{"compound": "In2GaN3", "space_group": "Imm2, orthorhombic", "method": "r2SCAN meta-GGA", "volume [Å³/atom]": 14.1}
{"compound": "Ga4Al4P3As5", "space_group": "Pm, monoclinic", "system": "uniaxially strained by +1.6% along [010]", "method": "PW91", "calculated band gap [eV]": 0.98}
{"compound": "trigonal Se", "space_group": "P3_121, trigonal", "experiment": "volume 26.10 Å³/atom (diffraction)", "method": "PBE+D3(BJ)", "remark": "doubtful: it relaxed to a cell whose proportions differ from the given one's by over 8%", "volume [Å³/atom]": 24.4}
{"compound": "PbSn5C6", "space_group": "P3m1, trigonal", "method": "DFT (PBEsol)", "electron effective mass [m_e]": 0.05}